First-principles data

According to LDA, B19 TiAu martensite (uniaxially strained by +1.5% along [010]) has a near-Fermi-level density of states (DOS, window half-width ≈ 0.2 eV) of 1.268 states/eV per atom, an average electron speed at the Fermi level of 2.407 10⁵ m/s, a near-E_F spin polarization of 3.95 % and a max. atomic spin moment m_s of 0.289 μ_B. In the lab, unstrained TiAu (orthorhombic Pmma) shows an ordered moment of 0.15 μB (for Ti, neutron diffraction).

At the PBEsol level, tetragonal Ru₃Co₃Ni in I4mm, tetragonal (ε_biax = -1.5% in the (001) plane) shows a near-Fermi-level density of states (DOS, window half-width ≈ 0.2 eV) of 1.327 states/eV per atom, a near-E_F spin polarization of -15.08 %, a max. atomic spin moment m_s of 1.112 μ_B, a strain energy per atom of 6.861 meV per atom and a mean in-plane normal stress in the tension-positive convention of -6.439 GPa.

According to HSEsol, rhombohedral TaSe₂ in R3̄m, rhombohedral has a near-Fermi-level density of states (DOS, window half-width ≈ 0.2 eV) of 0.431 states/eV per atom and an average electron speed at the Fermi level of 6.197 10⁵ m/s.

At the LDA level, hexagonal InGeP in P6₃mc, hexagonal shows a near-Fermi-level density of states (DOS, window half-width ≈ 0.2 eV) of 0.412 states/eV per atom.

At the LDA level, tetragonal Ta₅Hf₃ in P4/mmm, tetragonal (at the lattice parameters of Ta₅Nb₃) shows a near-Fermi-level density of states (DOS, window half-width ≈ 0.2 eV) of 1.437 states/eV per atom.

At the PBEsol level, hexagonal Hf₂GaN in P6₃/mmc, hexagonal shows a near-Fermi-level density of states (DOS, window half-width ≈ 0.2 eV) of 0.290 states/eV per atom, a G_Hill of 108.3 GPa, a Young's modulus (Voigt–Reuss–Hill average) of 268.5 GPa, a single-crystal elastic constant C11 of 310.3 GPa, a single-crystal elastic constant C12 of 94.12 GPa and a single-crystal elastic constant C13 of 115.1 GPa.

At the PBEsol level, rhombohedral W₂Ru₅ in R3̄m, rhombohedral (ε_biax = -1.2% in the (0001) plane) shows a near-Fermi-level density of states (DOS, window half-width ≈ 0.2 eV) of 1.088 states/eV per atom, a strain energy per atom of 8.499 meV per atom and a mean in-plane normal stress in the tension-positive convention of -8.376 GPa.

At the WC level, rhombohedral Mo₃Ir₂Cu₃ in R32, rhombohedral shows a near-Fermi-level density of states (DOS, window half-width ≈ 0.2 eV) of 0.718 states/eV per atom.

At the BEEF-vdW level, CoCuAl in I4mm shows a near-Fermi-level density of states (DOS, window half-width ≈ 0.2 eV) of 0.502 states/eV per atom and an average electron speed at the Fermi level of 3.853 10⁵ m/s.

According to rVV10, tetragonal BaMgPb in P4/nmm, tetragonal has a near-Fermi-level density of states (DOS, window half-width ≈ 0.2 eV) of 0.287 states/eV per atom.

According to HSE06, NpAu2Ge2 in I4/mmm (remark: not the ground state) has a near-Fermi-level density of states (DOS, window half-width ≈ 0.2 eV) of 0.654 states/eV per atom, a near-E_F spin polarization of 73.45 % and a max. atomic spin moment m_s of 3.875 μ_B.

According to HSEsol, tetragonal Ba₅In in P4/mmm, tetragonal has a near-Fermi-level density of states (DOS, window half-width ≈ 0.2 eV) of 1.006 states/eV per atom.